Computed values

PBE gives Sn3GeO8 (C2/m, No. 12) a theoretical min. direct gap of 0.610 eV. PBEsol gives double perovskite ScPb2SbO6 ((001) biaxial strain, ε = +3%) a ρ_calc of 8.149 g/cm3, a nearest-neighbor distance averaged over all atoms of 2.175 Å, a minimum first-shell coordination distance d_min of Sb of 1.958 Å, a longest Sb–X distance (X = first-shell neighbor) of 2.025 Å and an ε⊥ (normal to the (001) plane) of -1.792 %. PET-OMat-S (machine-learned potential) gives TiNbSi4 (F222) (-0.75% biaxial strain in the (001) plane) an average volume per atom of 14.3 A^3/atom. r2SCAN gives WP (P-6m2) (-1% uniaxial strain along [11-20]) an electronic density of states near the Fermi level (within about 0.2 eV) of 0.364 states/eV per atom and a Fermi velocity averaged over the Fermi surface of 7.013 10⁵ m/s. MACE-MPA-0 (machine-learned potential) predicts that Ru2PtNiGe4 (Pm, No. 6) (uniaxial [100] strain of -1%) has an average volume per atom of 15.3 A^3/atom. PBE0 gives SnGe3 (P3m1, No. 156) a theoretical energy gap of 0.00 eV. r²SCAN+rVV10 predicts that GeBi2S2Te2 (I-4m2) (at 2 GPa) has an average volume per atom of 28.4 A^3/atom. PET-OMAD-S (machine-learned potential) predicts that Zn2BiNbN4 (Pm, No. 6) has a ΔEf of -0.12 eV atom⁻¹. PBE predicts that AlGa2N3 (P3m1, No. 156) has an average volume per atom of 11.4 A^3/atom. PBE predicts that tetragonal zirconium(IV) oxide (uniaxial [110] strain of +1%, laterally clamped) (remark: without LO-TO splitting) has a highest optical phonon frequency at Γ of 609 cm-1. When unstrained ZrO2 (tetragonal, P42/nmc) is measured, the highest zone-centre phonon is 648 cm⁻¹ (powder, Raman spectroscopy). PBE+D3(BJ) predicts that As8Te9 (R-3m, No. 166) has a ΔEf of 0.00 eV atom⁻¹. PBE gives Ru2NiAl3 (P-3m1, No. 164) a c-axis resistivity–mean free path product of 17.59 10⁻¹⁶ Ω m². PBEsol gives La2RuAlO6 (I4/m, No. 87) ((001) biaxial strain, ε = +1%) a total magnetic moment per atom of 0.10 μB per atom. PBEsol predicts that dicesium telluride (Cs2Te) (Fdd2, No. 43) has a ΔEf of -0.97 eV atom⁻¹. In the lab, Cs2Te (Pnma) shows a formation enthalpy of -361.42 kJ/mol (solution calorimetry). PBE gives 4Hc-TaSe2 (P63mc) (remark: doubtful) an electronic density of states near the Fermi level (within about 0.4 eV) of 0.648 states/eV per atom. rev-vdW-DF2 gives Sr2TiSnO6 (P4/mmm, No. 123) (P4/mmm ordered phase, 33% dissimilar pairs) (remark: doubtful: it includes the strain energy of another functional's geometry) a ΔE vs. Fm-3m order of 14.76 meV atom⁻¹. SevenNet-0 (machine-learned potential) predicts that InGa2PSb2 (Imm2) (+1.6% uniaxial strain along [100]) has an E_strained − E_unstrained of 1.052 meV atom⁻¹ and a uniaxial stress σ (positive in tension) of 0.719 GPa. PBE gives TaNbN2 (P-6, No. 174) an electronic density of states near the Fermi level (within about 0.4 eV) of 0.136 states/eV per atom. PBE0@PBE gives GaAl2P3 (P3m1, No. 156) (using the GaAl2As3 cell parameters) a theoretical min. direct gap of 2.680 eV. PBE+D3(BJ) predicts that chalcopyrite copper aluminium disulphide (I-42d, No. 122) has a theoretical energy gap of 1.89 eV. In the lab, it shows a band gap of 3.49 eV (chalcopyrite, direct). MACE-MPA-0 (machine-learned potential) predicts that ScInN2 (Cm, No. 8) has a minimum optical phonon frequency ω_min at the Γ point (imaginary modes negative) of 95.18 cm-1. PBE gives TaNbCo6 (P-6m2) (remark: doubtful: it includes the strain energy of another functional's geometry) a ΔEf of -0.16 eV atom⁻¹. PBEsol predicts that Mo2Pt4NiSi5 (Pm, No. 6) (uniaxial [001] strain of -1%) has a theoretical energy gap of 0.00 eV. PET-MAD-S 1.6+D3(BJ) (machine-learned potential) gives HfTiF8 (P2, No. 3) an average volume per atom of 13.7 A^3/atom.